DFT results

Within r²SCAN shifted to the HSE06 gap, NaLaGa₄S₈ (space group Fddd, #70) is found to have a refractive index at long wavelengths of 2.29, an electronic permittivity of 5.26, a refractive index at 589 nm of 2.39, a birefringence at long wavelengths of 0.124, a birefringence at 589 nm of 0.142 and a Abbe number of 18. LiCa2NpO6 (space group R3) was studied in r²SCAN shifted to the HSE06 gap + spin-orbit coupling, where its refractive index at long wavelengths equals 2.01, its electronic permittivity equals 4.04, its refractive index at 589 nm equals 2.08, its birefringence at long wavelengths equals 0.040, its birefringence at 589 nm equals 0.047 and its Abbe number equals 17. Within r²SCAN shifted to the HSE06 gap, AuV2S4 (space group Imm2) is found to have a refractive index at long wavelengths of 3.44, an electronic permittivity of 11.9, a refractive index at 589 nm of 3.15, a birefringence at long wavelengths of 0.539, a birefringence at 589 nm of 0.345 and an onset of direct absorption at 1 per μm of 1.28 eV. K₂VOF₅ (space group Cm, #8) was studied in r²SCAN shifted to the HSE06 gap, where its refractive index at long wavelengths equals 1.56, its electronic permittivity equals 2.44, its refractive index at 589 nm equals 1.59, its birefringence at long wavelengths equals 0.158, its birefringence at 589 nm equals 0.173 and its Abbe number equals 33. Within r²SCAN shifted to the HSE06 gap, Bi₂CuScS₅ (space group Cmc2₁, #36) is found to have a refractive index at long wavelengths of 2.98, an electronic permittivity of 8.90, a refractive index at 589 nm of 3.45, a birefringence at long wavelengths of 0.120, a birefringence at 589 nm of 0.130 and an onset of direct absorption at 1 per μm of 2.04 eV. Within r²SCAN+U+rVV10 shifted to the HSE06 gap, InVSbF₆ (space group P3, #143) is found to have a refractive index at long wavelengths of 1.80, an electronic permittivity of 3.24, a refractive index at 589 nm of 1.86, a birefringence at long wavelengths of 0.076, a birefringence at 589 nm of 0.096 and a Abbe number of 15. Cs₃Dy₃ZrS₈ (space group R3̄m, #166) was studied in r²SCAN+rVV10 shifted to the HSE06 gap, where its refractive index at long wavelengths equals 2.22, its electronic permittivity equals 4.92, its refractive index at 589 nm equals 2.35, its birefringence at long wavelengths equals 0.112, its birefringence at 589 nm equals 0.154 and its onset of direct absorption at 1 per μm equals 3.01 eV. BiP3O9 (space group P21/c) was studied in r²SCAN shifted to the HSE06 gap + spin-orbit coupling, where its refractive index at long wavelengths equals 1.74, its electronic permittivity equals 3.03, its refractive index at 589 nm equals 1.77, its birefringence at long wavelengths equals 0.018, its birefringence at 589 nm equals 0.019 and its Abbe number equals 40. LiLaOS (space group P4/nmm, #129) was studied in r²SCAN shifted to the HSE06 gap, where its refractive index at long wavelengths equals 2.16, its electronic permittivity equals 4.67, its refractive index at 589 nm equals 2.23, its birefringence at long wavelengths equals 0.048, its birefringence at 589 nm equals 0.052 and its Abbe number equals 23. Within r²SCAN shifted to the HSE06 gap, Tl₂Cd₂TeO₆ (space group C2/m, #12) is found to have a refractive index at long wavelengths of 2.20, an electronic permittivity of 4.82, a refractive index at 589 nm of 2.32, a birefringence at long wavelengths of 0.079, a birefringence at 589 nm of 0.117 and an onset of direct absorption at 1 per μm of 2.84 eV. Y₃OsO₇ (space group C222₁, #20) was studied in r²SCAN shifted to the HSE06 gap, where its refractive index at long wavelengths equals 2.16, its electronic permittivity equals 4.66, its refractive index at 589 nm equals 2.27, its birefringence at long wavelengths equals 0.017, its birefringence at 589 nm equals 0.050 and its onset of direct absorption at 1 per μm equals 2.60 eV. Cs2NiF5 (space group P4/mmm) was studied in r²SCAN+U shifted to the HSE06 gap, where its refractive index at long wavelengths equals 1.52, its electronic permittivity equals 2.32, its refractive index at 589 nm equals 1.54, its birefringence at long wavelengths equals 0.045, its birefringence at 589 nm equals 0.049 and its Abbe number equals 38. Na3VO4·3H2O (space group R3) was studied in r²SCAN shifted to the HSE06 gap, where its refractive index at long wavelengths equals 1.68, its electronic permittivity equals 2.83, its refractive index at 589 nm equals 1.71, its birefringence at long wavelengths equals 0.049, its birefringence at 589 nm equals 0.052 and its Abbe number equals 35. Within r²SCAN shifted to the HSE06 gap + spin-orbit coupling, Bi₂GeS₄ (space group R3̄m, #166) is found to have a refractive index at long wavelengths of 4.20, an electronic permittivity of 17.6, a refractive index at 589 nm of 4.61, a birefringence at long wavelengths of 0.328, a birefringence at 589 nm of 0.136 and an onset of direct absorption at 1 per μm of 0.90 eV. C14H10Br2HgN4S2 (space group C2/c) was studied in r²SCAN+rVV10 shifted to the HSE06 gap, where its refractive index at long wavelengths equals 1.88, its electronic permittivity equals 3.54, its refractive index at 589 nm equals 1.94, its birefringence at long wavelengths equals 0.138, its birefringence at 589 nm equals 0.169 and its Abbe number equals 19. CeNpO₂Te (space group I4mm, #107) was studied in r²SCAN shifted to the HSE06 gap, where its refractive index at long wavelengths equals 2.49, its electronic permittivity equals 6.22, its refractive index at 589 nm equals 2.68, its birefringence at long wavelengths equals 0.077, its birefringence at 589 nm equals 0.070 and its onset of direct absorption at 1 per μm equals 2.40 eV. C₁₁H₁₆Cl₄ (space group P2₁, #4) was studied in r²SCAN+rVV10 shifted to the HSE06 gap, where its refractive index at long wavelengths equals 1.68, its electronic permittivity equals 2.83, its refractive index at 589 nm equals 1.70, its birefringence at long wavelengths equals 0.031, its birefringence at 589 nm equals 0.035 and its Abbe number equals 46. Within r²SCAN+rVV10 shifted to the HSE06 gap, RbPbTbBr₆ (space group P3̄1c, #163) is found to have a refractive index at long wavelengths of 1.86, an electronic permittivity of 3.45, a refractive index at 589 nm of 1.91, a birefringence at long wavelengths of 0.043, a birefringence at 589 nm of 0.052 and a Abbe number of 22. HgNF (space group P2₁/c, #14) was studied in r²SCAN+rVV10 shifted to the HSE06 gap, where its refractive index at long wavelengths equals 1.90, its electronic permittivity equals 3.60, its refractive index at 589 nm equals 2.00, its birefringence at long wavelengths equals 0.293, its birefringence at 589 nm equals 0.407 and its Abbe number equals 11. Within r²SCAN+U shifted to the HSE06 gap, Cs₂LiNiF₆ (space group C2/m, #12) is found to have a refractive index at long wavelengths of 1.55, an electronic permittivity of 2.40, a refractive index at 589 nm of 1.57, a birefringence at long wavelengths of 0.052, a birefringence at 589 nm of 0.057 and a Abbe number of 39. C₁₅H₁₄CuIN₆O₂ (space group P1̄, #2) was studied in r²SCAN+rVV10 shifted to the HSE06 gap, where its refractive index at long wavelengths equals 1.85, its electronic permittivity equals 3.41, its refractive index at 589 nm equals 1.93, its birefringence at long wavelengths equals 0.297, its birefringence at 589 nm equals 0.337 and its onset of direct absorption at 1 per μm equals 2.65 eV. SrLaFeTiO₆ (space group F4̄3m, #216) was studied in r²SCAN+U shifted to the HSE06 gap, where its refractive index at long wavelengths equals 2.23, its electronic permittivity equals 4.96, its refractive index at 589 nm equals 2.31, its Abbe number equals 20, its onset of direct absorption at 1 per μm equals 3.51 eV and its calculated onset above band gap equals 0.11 eV. Li₄RhSbO₆ (space group C2, #5) was studied in r²SCAN shifted to the HSE06 gap, where its refractive index at long wavelengths equals 1.98, its electronic permittivity equals 3.93, its refractive index at 589 nm equals 2.02, its birefringence at long wavelengths equals 0.108, its birefringence at 589 nm equals 0.121 and its Abbe number equals 33. Within r²SCAN+rVV10 shifted to the HSE06 gap, Rb₃Pr₂HoTe₆ (space group C2/m, #12) is found to have a refractive index at long wavelengths of 2.48, an electronic permittivity of 6.14, a refractive index at 589 nm of 2.80, a birefringence at long wavelengths of 0.168, a birefringence at 589 nm of 0.315 and an onset of direct absorption at 1 per μm of 2.69 eV. C14H10F2O4S2 (space group P-1) was studied in r²SCAN+rVV10 shifted to the HSE06 gap, where its refractive index at long wavelengths equals 1.81, its electronic permittivity equals 3.27, its refractive index at 589 nm equals 1.88, its birefringence at long wavelengths equals 0.361, its birefringence at 589 nm equals 0.490 and its Abbe number equals 11. fergusonite lutetium orthotantalate (space group C2/c, #15) was studied in r²SCAN shifted to the HSE06 gap, where its refractive index at long wavelengths equals 2.07, its electronic permittivity equals 4.28, its refractive index at 589 nm equals 2.10, its birefringence at long wavelengths equals 0.096, its birefringence at 589 nm equals 0.104 and its Abbe number equals 44. Experiment gives LuTaO4 (M'-type fergusonite, P2/a, P2/c) an electronic permittivity of 4.18 (ceramic, 300 K, infrared reflectivity fit). trilithium hexahydroaluminate (space group P2₁/c, #14) was studied in r²SCAN shifted to the HSE06 gap, where its refractive index at long wavelengths equals 1.89, its electronic permittivity equals 3.58, its refractive index at 589 nm equals 1.94, its birefringence at long wavelengths equals 0.032, its birefringence at 589 nm equals 0.036 and its Abbe number equals 25. Within r²SCAN shifted to the HSE06 gap, BaCuAs₂O₇ (space group P2₁/c, #14) is found to have a refractive index at long wavelengths of 1.73, an electronic permittivity of 3.00, a refractive index at 589 nm of 1.75, a birefringence at long wavelengths of 0.038, a birefringence at 589 nm of 0.044 and a Abbe number of 47. Within r²SCAN shifted to the HSE06 gap, lanthanum oxycyanamide (space group P3̄m1, #164) is found to have a refractive index at long wavelengths of 1.97, an electronic permittivity of 3.88, a refractive index at 589 nm of 2.01, a birefringence at long wavelengths of 0.298, a birefringence at 589 nm of 0.329 and a Abbe number of 32. FrSnSb (space group P6₃mc, #186) was studied in r²SCAN shifted to the HSE06 gap + spin-orbit coupling, where its refractive index at long wavelengths equals 3.53, its electronic permittivity equals 12.4, its refractive index at 589 nm equals 3.67, its birefringence at long wavelengths equals 0.139, its birefringence at 589 nm equals 0.802 and its onset of direct absorption at 1 per μm equals 0.38 eV. Tl₂U₃HfO₁₂ (space group R3̄m, #166) was studied in r²SCAN shifted to the HSE06 gap, where its refractive index at long wavelengths equals 2.03, its electronic permittivity equals 4.11, its refractive index at 589 nm equals 2.09, its birefringence at long wavelengths equals 0.018, its birefringence at 589 nm equals 0.007 and its Abbe number equals 22. GaHfCl₅ (space group C2/c, #15) was studied in r²SCAN+rVV10 shifted to the HSE06 gap, where its refractive index at long wavelengths equals 1.96, its electronic permittivity equals 3.84, its refractive index at 589 nm equals 2.04, its birefringence at long wavelengths equals 0.103, its birefringence at 589 nm equals 0.125 and its Abbe number equals 17.